[PBE+U] europium neodymium manganese boride (EuNd2Mn11B4) [P6/mmm] (remark: 4f levels left out): theoretical E_CBM − E_VBM over the mesh k-points only (may exceed the true E_g, taken as 0 if below 0.1 eV) = 0.00 eV
[Stillinger-Weber (force field)] Cd6S3Se2Te [P3m1]: elastic stiffness c44 = 30.18 GPa, polycrystalline Poisson's ratio ν (Hill average) = 0.255, longitudinal sound velocity v_l (polycrystalline) = 4.260 km/s, polycrystalline shear wave velocity = 2.444 km/s, Θ_D (elastic) = 268.9 K
[PBE+D3(BJ)] ordered CdS0.5Se0.5 [R3m], +3% (0001) biaxial strain: atomic volume = 27.8 Å³ per atom
[PBE0@PBE] ordered BiSbSe1.5Te1.5 [Pm], +3% shear deformation between [100] and [010]: theoretical direct band gap = 0.679 eV
[DFT-PBEsol] D03 AlFe3, under 10 GPa (remark: without LO-TO splitting): top zone-centre optical mode = 397 cm⁻¹
[PET-OMat-S (machine-learned potential)] Fe-Co-Pt-Ni compound FeCoPtNi [Pmmm], -2% strain applied along the [010] axis: atomic volume = 12.3 Å³ per atom
[PET-OMat-S (machine-learned potential)] B11 ZrAg [P4/nmm]: bulk modulus K = 99 GPa
[PET-OMat-S (machine-learned potential)] Co3IrSi4 [R3]: atomic volume = 11.6 Å³ per atom
[DFT (r2SCAN)] magnesium silver antimonide (Mg6AgSb) [Amm2]: theoretical energy gap = 0.00 eV
[HSE06@PBE] ordered Hf0.5Zr0.5O2 [P-4m2]: theoretical direct band gap = 6.346 eV
[r2SCAN+rVV10] Ti-Ta-Al compound TiTaAl2 [P4/mmm]: formation energy per atom = -0.36 eV/atom
[PET-OMAD-S (machine-learned potential)] lutetium lanthanum ruthenium silicide (LuLaRu6Si4) [P6/mmm]: atomic volume = 15.9 Å³ per atom
[DFT-PBEsol] TaNbMo2Al12 [Pmmm]: atomic volume = 15.2 Å³ per atom
[MACE-MPA-0 (machine-learned potential)] Fe-Pt-Ni compound Fe2Pt3Ni3 [Pmmm]: Hill shear modulus = 91.40 GPa, E_VRH = 239.9 GPa
[hybrid DFT (HSE06)] B4N3P [P-6m2]: theoretical direct band gap = 0.439 eV
[HSE06@PBE] Cl2Li5PS4 [Amm2]: theoretical energy gap = 3.92 eV
[DFT-PBEsol] titanium sulfide (TiS) [P-6m2]: cell length a = 3.222 Å, cell parameter along the c axis = 3.187 Å, D_calc = 4.633 g/cm^3, average nearest-neighbor distance ⟨d_NN⟩ = 2.449 Å; vs lab value: a = 3.287, c = 3.21 Å (powder); TiS (hexagonal, P63/mmc): density = 4.46 g/cm³ (theoretical density)
[DFT-PBEsol] zinc indium aluminum oxide (Zn3InAlO6) [R3m], -2% (0001) biaxial strain: electron effective mass m* = 0.24 m_e
[DFT-PBE] rubidium molybdenum ruthenium arsenide (RbMoRuAs2) [I-4m2], +2.4% strain applied along the [110] axis: cell length a = 3.919 Å, cell parameter along the c axis = 15.40 Å, D_calc = 6.074 g/cm^3, average nearest-neighbor distance ⟨d_NN⟩ = 2.738 Å, shortest Rb–neighbor distance in the first coordination shell = 3.520 Å, longest Rb–neighbour distance in the first coordination sphere = 4.321 Å
[rev-vdW-DF2] AlBN2 [Amm2], at 2 GPa: cell length a = 2.790 Å, b = 5.862 Å, cell parameter along the c axis = 4.987 Å, D_calc = 2.680 g/cm^3, average nearest-neighbor distance ⟨d_NN⟩ = 1.535 Å, shortest N–neighbor distance in the first coordination shell = 1.416 Å
[PBE+D3(BJ)] SSe7VW3 [P3m1]: formation energy per atom = -0.63 eV/atom
[WC] SnO2 [P213]: theoretical direct band gap = 2.218 eV; vs lab value: SnO2 (P42/mnm): band gap = 3.6 eV (300 K, optical)
[SevenNet-0 (machine-learned potential)] GeNiPdSi [P4mm]: Hill shear modulus = 18.73 GPa, E_VRH = 53.93 GPa, elastic stiffness c11 = 150.5 GPa, elastic stiffness c12 = 144.9 GPa, elastic stiffness c13 = 121.5 GPa, elastic stiffness c33 = 312.1 GPa
[PET-MAD-S 1.6 (machine-learned potential)] ordered Pb2ZnSe0.5Te2.5 [Pm]: formation energy per atom = -0.47 eV/atom
[hybrid DFT (HSE06)] AlBN10Sc8 [R-3m]: theoretical energy gap = 0.91 eV
[DFT-PBE] FNZr [F-43m], +1% strain applied along the [001] axis: average high-frequency dielectric constant = 6.755
[DFT (r2SCAN)] B1 PbS, +1.6% strain applied along the [001] axis: electron effective mass m* = 0.17 m_e; vs lab value: unstrained PbS (halite, Fm-3m): electron mass = 0.16 m_e (density-of-states)
[PET-OMAD-S (machine-learned potential)] lanthanum copper silicide (LaCu2Si2) [I4/mmm], +4.5% strain applied along the [110] axis: atomic volume = 16.8 Å³ per atom
[DFT-PBE] wurtzite CdTe [P63mc], started as Cmc21: D_calc = 5.494 g/cm^3, average nearest-neighbor distance ⟨d_NN⟩ = 2.865 Å, cell length a = 4.675 Å, cell parameter along the c axis = 7.665 Å, closest interatomic contact involving cadmium = 2.865 Å; vs lab value: density = 5.9 g/cm³ (wurtzite, 300 K), a = 4.57, c = 7.47 Å
[DFT-PBEsol] NiAs-type CrSb [P63/mmc]: atomic volume = 19.6 Å³ per atom; vs lab value: volume = 19.88 Å³/atom (diffraction)
[LDA (VWN)] ordered Mg0.5Zn0.5O [P3m1], (0001) plane strained biaxially by -2.25%, remaining dimensions unchanged: theoretical direct band gap = 1.850 eV; vs lab value: Mg0.5Zn0.5O (alloy, P63mc): band gap = 4.5 eV (film)
[DFT (r2SCAN)] GeSiO4 [P21], +0.5% uniaxial strain along [100]: energy relative to the unstrained structure = -0.004 meV/atom, stress along the uniaxial loading direction (positive for tension) = 0.273 GPa